{"compound": "ZrMoSi₆", "space_group": "P4/mmm, tetragonal", "system": "same cell size and shape as ZrMoAl₆", "method": "DFT (PBEsol)", "density of states within about 0.2 eV of the Fermi level [states/eV per atom]": 0.686, "spin polarisation near the Fermi level [%]": -5.16, "largest spin moment on one atom [μB]": 0.356}
{"compound": "CrRh₃", "space_group": "Pm3̄m, cubic", "method": "DFT (PBEsol)", "lowest optical phonon at the zone centre (negative if imaginary) [cm⁻¹]": 169.7}
{"compound": "tetragonal scheelite BVO", "space_group": "I4₁/a, tetragonal", "system": "(001) in-plane biaxial strain of -1%", "method": "evGW@r²SCAN", "computed band gap [eV]": 4.1}
{"compound": "In2AlN3", "space_group": "I-4m2", "system": "+1.5% biaxial strain in the (001) plane", "method": "GW (G0W0 from r²SCAN)", "computed band gap [eV]": 1.4}
{"compound": "Cs2SrSnCl6", "space_group": "Fm-3m", "method": "DFT (PBEsol)", "hole mass (harmonic mean over directions) [m_e]": 0.728}
{"compound": "Rb3NaCuI5", "space_group": "Imm2", "method": "r²SCAN+rVV10", "volume [Å³/atom]": 38}
{"compound": "Ag2CdSiSe4", "space_group": "I-42m", "system": "+0.5% uniaxial strain along [001]", "method": "DFT (PBEsol)", "energy relative to the unstrained cell [meV/atom]": 0.057, "uniaxial stress, positive in tension [GPa]": 0.147}
{"compound": "Y₃RuZn₂", "space_group": "P4/mmm, tetragonal", "method": "SevenNet-l3i5 (machine-learned potential)", "elastic constant C44 [GPa]": 24.95, "Poisson's ratio (Hill average)": 0.359, "longitudinal speed of sound in a polycrystal [km/s]": 4.325, "transverse speed of sound in a polycrystal [km/s]": 2.030, "elastic Debye temperature [K]": 243.4}
{"compound": "FePd₃", "space_group": "P4/mmm, tetragonal", "method": "EAM (force field)", "volume [Å³/atom]": 14}
{"compound": "Ta₄W₂Ti₃", "space_group": "P3̄m1, trigonal", "system": "same cell size and shape as Ta₄W₂Mo₃", "method": "DFT (LDA)", "density of states within about 0.2 eV of the Fermi level [states/eV per atom]": 1.368}
{"compound": "Au₂TeS", "space_group": "Cmc2₁, orthorhombic", "method": "DFT (r2SCAN)", "density of states within about 0.4 eV of the Fermi level [states/eV per atom]": 0.163}
{"compound": "MgAg₂SnSe₄", "space_group": "I4̄2m, tetragonal", "method": "DFT (PBEsol)", "elastic constant C44 [GPa]": 18.60, "Poisson's ratio (Hill average)": 0.386, "longitudinal speed of sound in a polycrystal [km/s]": 3.619, "transverse speed of sound in a polycrystal [km/s]": 1.559, "elastic Debye temperature [K]": 175.4}
{"compound": "RbLaIn₂I₆", "space_group": "R3, rhombohedral", "method": "DFT (r2SCAN)", "density [g/cm³]": 4.019, "mean distance to the nearest neighbour [Å]": 3.282, "lattice constant a [Å]": 8.759, "lattice constant c [Å]": 22.68, "mean distance from the La site to its 6 nearest neighbours [Å]": 3.191}
{"compound": "Cd₄SeTe₃", "space_group": "Pmm2, orthorhombic", "method": "PET-MAD-S 1.6+D3(BJ) (machine-learned potential)", "mean lattice thermal conductivity at 300 K [W/(m K)]": 3.769, "mean lattice thermal conductivity at 300 K with a single isotope of each element [W/(m K)]": 3.809}
{"compound": "β-BaZrP₂O₈", "method": "r²SCANh+SOC", "computed smallest direct gap [eV]": 5.544}
{"compound": "Pt₂CuAl₂", "space_group": "P3m1, trigonal", "method": "DFT (LDA)", "energy of formation [eV/atom]": -0.7}
{"compound": "GeSi₃", "space_group": "Pmmn, orthorhombic", "method": "hybrid DFT (HSE06)", "lowest optical phonon at the zone centre (negative if imaginary) [cm⁻¹]": 103.9}
{"compound": "Sc₂PdAu", "space_group": "P4/mmm, tetragonal", "method": "r²SCAN+rVV10", "volume [Å³/atom]": 19}
{"compound": "Pb₄SSe₂Te", "space_group": "C2/m, monoclinic", "method": "PET-OMAD-S (machine-learned potential)", "shear modulus (Hill average) [GPa]": 25.32, "Young's modulus (Hill average) [GPa]": 64.44, "Poisson's ratio (Hill average)": 0.272, "longitudinal speed of sound in a polycrystal [km/s]": 3.136, "transverse speed of sound in a polycrystal [km/s]": 1.754, "elastic Debye temperature [K]": 189.4}
{"compound": "TiMo₃", "space_group": "Fm3̄m, cubic", "method": "RPA@r²SCAN", "energy of formation [eV/atom]": -0.1}
{"compound": "HfSn2GeO8", "space_group": "Cmm2", "method": "TPSSh", "computed smallest direct gap [eV]": 3.012}
{"compound": "CsK₂Rb₂F₅", "space_group": "C2/m, monoclinic", "system": "ε_[001] = -1%, uniaxial", "method": "DFT (r2SCAN)", "remark": "without LO-TO splitting", "top optical phonon [cm-1]": 248}
{"compound": "Zr3Se3S2Te", "space_group": "P1", "method": "rVV10", "volume [Å³/atom]": 26}
{"compound": "33R-silicon carbide", "method": "Tersoff (force field)", "volume [Å³/atom]": 10, "expt.": "SiC (P3m1): volume 10.33 Å³/atom (diffraction)"}